Compound & Symmetry & Case & Method & Remark & Result & experimental value \\
\hline
GaBNAs & P-6m2 & - & r2SCAN+rVV10 & - & computed minimum direct band gap 0.475 eV & - \\
MoVC$_{2}$ & P-3m1 & - & DFT (LDA) & - & density of electronic states g(E) within roughly 0.2 eV on either side of the Fermi level 0.712 states/eV per atom; average electron speed at the Fermi level 3.184 10⁵ m/s & - \\
zinc-blende TiC & - & - & DFT (r2SCAN) & - & CBM effective mass 0.58 m₀ & - \\
B$_{2}$NAs & P-4m2 & +1.5% [110] uniaxial strain & DFT (PBE) & - & V/N 10 Å3/atom & - \\
rock-salt HfN & - & - & DFT (r2SCAN) & - & heat of formation -2.0 eV per atom & formation enthalpy = -374 kJ/mol (298 K) \\
Y2ScInN4 & P4mm & - & HSEsol & - & computed E$_{gap}$ 1.4 eV & - \\
L12 LiAu$_{3}$ & - & - & PET-OMAD-S (machine-learned potential) & - & Hill-averaged shear modulus G$_{H}$ 41.65 GPa; Hill-averaged Young's modulus 112.0 GPa; elastic constant C$_{11}$ 161.9 GPa; elastic constant C$_{12}$ 98.65 GPa; elastic constant C$_{44}$ 50.07 GPa; Hill-averaged Poisson ratio 0.344 & - \\
4H-Au & P63/mmc & - & DFT (LDA) & - & V/N 17 Å3/atom & Au (Fm-3m): volume = 16.88 Å³/atom (293 K, diffraction) \\
β-brass (CuZn) & Pm-3m & - & DFT (PBE) & - & V/N 13 Å3/atom & volume = 12.77 Å³/atom (diffraction) \\
LaCu2 & P6/mmm & at 2.5 GPa & DFT (PBEsol) & without LO-TO splitting & highest-frequency Γ mode without LO–TO splitting 199 cm-1 & - \\
AlCu3 & P-6m2 & on the lattice of NiCu3 & RPBE & - & density of electronic states g(E) within roughly 0.2 eV on either side of the Fermi level 0.257 states/eV per atom; average electron speed at the Fermi level 8.137 10⁵ m/s & - \\
rutile-type MgH$_{2}$ & - & +1% [110] uniaxial strain & DFT (PBE) & - & computed E$_{gap}$ 3.7 eV & - \\
WMoGe & P3m1 & - & DFT (PBEsol) & without LO-TO splitting & highest-frequency Γ mode without LO–TO splitting 241 cm-1 & - \\
full-Heusler ZrNi$_{2}$Ga & - & - & DFT (PBEsol) & - & bulk modulus B$_{0}$ 171 GPa & - \\
3C-Ag & - & (001)-plane biaxial strain: +0.75% & SCC-DFTB (tight binding) & - & density of electronic states g(E) within roughly 0.2 eV on either side of the Fermi level 0.338 states/eV per atom; average electron speed at the Fermi level 11.66 10⁵ m/s & - \\
rhombohedral Bi & R-3m & at p = 2 GPa & DFT (PBEsol) & - & bulk modulus B$_{0}$ 51 GPa & Bi (R-3m) at ambient pressure: bulk modulus = 32 GPa (298 K) \\